ordered Sn0.25Si0.75C (P-43m) (uniaxially strained by -2.4% along [111]) was studied in MACE-MPA-0 (machine-learned potential), where its atomic volume equals 11.6 Å3/atom.

Within DFT-PBE, ScInN2 (Imma) is found to have an atomic volume of 12.3 Å3/atom.

Within DFT-PBEsol, K3TeF (Pm-3m) (+2.4% biaxial strain in the (001) plane) is found to have an atomic volume of 29.5 Å3/atom.

Within PBE+U, Eu5NiPb3 (P63/mcm) is found to have an atomic volume of 33.4 Å3/atom.

Within DFT-PBE, cotunnite-type strontium hydride (Pnma) (biaxially strained by -3.6% in the (001) plane) is found to have an atomic volume of 14.2 Å3/atom. Experiment gives unstrained SrH2 (Pnma) a volume of 14.93 Å³/atom (293 K, diffraction).

Ba2PSbS6 (Fm-3m) was studied in DFT (LDA), where its atomic volume equals 22.3 Å3/atom.

RuRhAl2 (P4/mmm) was studied in DFT (LDA), where its atomic volume equals 12.9 Å3/atom.

In2Ga2SeTe3 (Fmm2) (pressurized to 6 GPa) was studied in DFT-PBE, where its atomic volume equals 25.2 Å3/atom.

Mg4MnO5 (R-3m) (uniaxially strained by +1.6% along [0001]) was studied in rigid-ion Morse (force field), where its atomic volume equals 9.9 Å3/atom.

Within PET-OMat-S (machine-learned potential), FeCoNi2 (Pmm2) (biaxially strained by +2.4% in the (010) plane) is found to have an atomic volume of 11.2 Å3/atom.

Ge2SiN4 (Cc) was studied in DFT-PBE, where its atomic volume equals 11.0 Å3/atom.

Within rev-vdW-DF2, BiSb3Se3Te3 (R3m) (biaxially strained by -1.5% in the (001) plane) is found to have an atomic volume of 29.9 Å3/atom.

Within MACE-MPA-0+D3(BJ) (machine-learned potential), Hg2TeO3 (mercury(I) tellurite) (Pma2) is found to have an atomic volume of 20.8 Å3/atom. Experiment gives it a volume of 19.69 Å³/atom (diffraction).

diamond-cubic germanium (Fd-3m) was studied in GFN1-xTB (tight binding), where its atomic volume equals 24.4 Å3/atom. In experiments on it, the volume is 22.63 Å³/atom (298 K, diffraction).

Within DFT-PBEsol, Fe2IrAl (P4/mmm) is found to have an atomic volume of 12.3 Å3/atom.

Si7Ge (P-43m) was studied in DFT (LDA), where its atomic volume equals 19.9 Å3/atom.